compound  space group  case  theory  mean atomic volume [Å³ per atom]  lab value
HfSnSi2CGe3  Cm  -  DFT (r2SCAN)  20.1  -
copper aluminum selenide  P3m1  -  DFT (r2SCAN)  21.9  CuAlSe2 (I-42d): volume = 21.54 Å³/atom (diffraction)
PtNiCuAl3 intermetallic  P4mm  -  HSE12  13.1  -
sodium silver iodide (Na4AgI5)  Immm  -  PET-OMat-S (machine-learned potential)  33.6  -
nickel orthovanadate  Cmce  -  N12  10.3  volume = 10.74 Å³/atom (diffraction)
Hf2TiS5Se  Cm  +3% uniaxial strain along [100]  HSE06+D3(BJ)  21.0  -
Ag2NiO2  R-3m  -  DFT (PBEsol)  11.7  volume = 11.82 Å³/atom (diffraction)
Ag2ZnSiSTe3  Cm  -  hybrid DFT (HSE06)  27.6  -